Computed values

With r2SCAN+D3(BJ), we obtain for AtCl₃ [Cmc2₁] (remark: without LO-TO splitting) a maximum zone-center phonon frequency (no LO-TO splitting) of 322 cm⁻¹.
With r2SCAN+rVV10, we obtain for GeCrTe₃ [R3̄] a total magnetic moment per atom of 0.60 μB/atom. As measured, it has a net moment of 0.6 μB/atom (roughly, at 2 K, by SQUID magnetometry, on a single crystal).